DFT results

BP in P-6m2; GFN1-xTB (tight binding); mean atomic volume: 15.9 Å³ per atom; vs observed: BP (F-43m): volume = 11.77 Å³/atom (diffraction)
ordered W0.5Mo0.5SeTe in P-6m2, +1% biaxial strain in (0001), no Poisson relaxation; rev-vdW-DF2; average nearest-neighbor distance: 2.647 Å; shortest center-to-vertex distance in the Se coordination polyhedron: 2.577 Å; maximum first-shell Se–neighbour separation r_max: 2.577 Å
LuOI in P4/nmm; PBE+D3(BJ) (remark: without LO-TO splitting); ω_max(Γ): 535 cm^-1
CuAg2Co in P2/m, biaxial ε∥ = +1.6%, (010) plane; optB88-vdW; magnetization M: 0.36 μB per atom
Ba3SrNb2O9 in P63/mmc, at 2 GPa; DFT-PBE; mean atomic volume: 16.6 Å³ per atom; vs observed: Ba3SrNb2O9 (P63/mmc) at ambient pressure: volume = 16.33 Å³/atom (diffraction)
GaB2N3 in Fmm2; r2SCAN+rVV10; mean atomic volume: 10.2 Å³ per atom
MgBaS2O7 in Ama2; DFT-PBE; heat of formation: -1.70 eV per atom
K2GeBr6 in P4/mnc, in the K2SnBr6 lattice; DFT-r2SCAN; average nearest-neighbor distance: 2.726 Å; average distance from the Ge site to its 6 nearest neighbors: 2.504 Å
Fe5B2Si in I4/mcm; DFT-PBEsol; heat of formation: -0.42 eV per atom
Zn15Cd8Gd6 in Fm-3m; PBE+U; largest local spin magnetic moment μ_spin: 6.970 μB
L12 Pd3Fe in Pm-3m, biaxial ε∥ = +0.8%, (110) plane; DFT-PBE; mean atomic volume: 14.8 Å³ per atom
VP3O9 in Cc; PBE+U; magnetization M: 0.15 μB per atom
Ni5CoFe2 in Pmmm; SevenNet-0 (machine-learned potential); heat of formation: -0.03 eV per atom
Ag3PO4 in C2/c, biaxial ε∥ = +2%, (010) plane; PET-OMat-S (machine-learned potential); strain-induced change in total energy: 2.406 meV atom⁻¹; average in-plane stress (tensile positive): 1.282 GPa
SnBaO2 in P4mm, biaxial ε∥ = -1.5%, (001) plane; HSE03; theoretical minimum direct band gap: 2.263 eV
W2GeSiO8 in C2/m; DFT-r2SCAN; mean density of states in a window of roughly ±0.4 eV centred on EF: 0.275 states/eV per atom
Fe3Ru3La2Si4 in P2/m, under uniaxial strain of -0.5% in the [010] direction; DFT-PBE; mean density of states in a window of roughly ±0.4 eV centred on EF: 0.846 states/eV per atom; spin polarisation near the Fermi level: -44.14 %; largest local spin magnetic moment μ_spin: 1.547 μB; uniaxial normal stress (compression negative): -0.648 GPa
ordered In0.5Ga0.5N in I-42d; DFT-r2SCAN; theoretical minimum direct band gap: 0.647 eV; vs observed: In0.5Ga0.5N (alloy, wurtzite, P63mc): band gap = 1.75 eV (film, 295 K, optical absorption)
FeCaOS in Cmc2_1; DFT-PBE; cell length a: 3.746 Å; cell length b: 6.515 Å; c: 11.09 Å; ρ: 3.535 g/cm^3; average nearest-neighbor distance: 2.080 Å; shortest center-to-vertex distance in the O coordination polyhedron: 1.880 Å
CrBr2 in C2/m; DFT (LDA) (remark: not the ground state); magnetization M: 1.33 μB per atom
Li2Na2OI2 in I4/mmm; DFT-PBEsol; cell length a: 4.666 Å; c: 13.92 Å; ρ: 3.612 g/cm^3; average nearest-neighbor distance: 2.281 Å
ordered LiTa0.5Nb0.5O3 in C2/m; HSE06@PBE; theoretical bandgap energy: 5.71 eV
Al2InScO6 in R3; MACE-MPA-0+D3(BJ) (machine-learned potential) (remark: without LO-TO splitting); ω_max(Γ): 693 cm^-1
Y2RhZn in P4/mmm, -1.5% biaxial strain in the (001) plane; MACE-MPA-0 (machine-learned potential); strain-induced change in total energy: 3.719 meV atom⁻¹; average in-plane stress (tensile positive): -1.793 GPa
PbSiS4 in I-4, at 6 GPa; DFT-PBEsol; theoretical minimum direct band gap: 0.311 eV
B2NP in P-4m2; WC; harmonic mean of the directional hole effective masses: 0.255 m_0
ScInO3 in C2/m; SevenNet-0 (machine-learned potential) (remark: without LO-TO splitting); ω_max(Γ): 621 cm^-1
Al2YLaO6 in P4/mmm; DFT-PBE; mean atomic volume: 10.7 Å³ per atom
SnCuPF in P4/mmm; PET-MAD-S 1.6 (machine-learned potential); isotropic shear modulus μ (Hill approximation): 35.16 GPa; polycrystalline Young's modulus (Hill): 90.82 GPa; elastic modulus C11: 96.98 GPa; elastic modulus C12: 38.81 GPa; elastic modulus C13: 34.10 GPa; elastic modulus C33: 320.1 GPa
ordered HgS0.25Se0.75 in P3m1, biaxial ε∥ = -2.4%, (0001) plane; Stillinger-Weber (force field); mean atomic volume: 26.6 Å³ per atom
anatase HfO2, biaxial ε∥ = +1%, (001) plane; vdW-DF; electron effective mass: 0.63 m_0
Ga2AlP2As in P3m1; GFN1-xTB (tight binding); mean atomic volume: 22.5 Å³ per atom